DFT results

## SbFeO3 in R3c
HSE03 results
calculated smallest direct gap: 2.631 eV
largest spin moment on one atom: 4.105 μB

## ordered Ba₀.₅Sr₀.₅HfO₃ in P4/mmm, uniaxially strained by +2% along [110], zero transverse strain
HSE06@PBE results
calculated smallest direct gap: 5.598 eV

## Cs₂AgLaCl₆ in Fm3̄m
RPBE results
calculated smallest direct gap: 3.563 eV

## cubic LaAlO₃, uniaxially strained by +3% along [111], zero transverse strain
HSE06@PBE results
calculated smallest direct gap: 5.222 eV
observed: unstrained LaAlO3 (perovskite, R-3c): band gap = 5.6 eV

## AuBiF4 in Cmmm
GW (G0W0@LDA) results
calculated smallest direct gap: 2.521 eV

## LiAlCl₄ in P4̄m2
GW (G0W0@LDA) results
calculated smallest direct gap: 3.636 eV

## TiSiC₂ in P3m1, +4.5% uniaxial strain parallel to [11̄00]
RPBE results
calculated smallest direct gap: 1.204 eV

## YScGaN₃ in I4mm
PBEsol0 results
calculated smallest direct gap: 2.068 eV

## InBr in Cmcm
DFT (LDA) results
calculated smallest direct gap: 0.891 eV
observed: smallest direct gap = 2.33 eV (2 K, polarised reflection)

## rock-salt AlN
AM05 results
calculated smallest direct gap: 5.696 eV
observed: AlN (F-43m): smallest direct gap = 5.93 eV (film, spectroscopic ellipsometry)

## CdTa₂O₆ in P4₂/mnm
hybrid DFT (HSE06) results
calculated smallest direct gap: 4.212 eV

## AlPO₄ in I4̄
DFT-PBE results
calculated smallest direct gap: 5.775 eV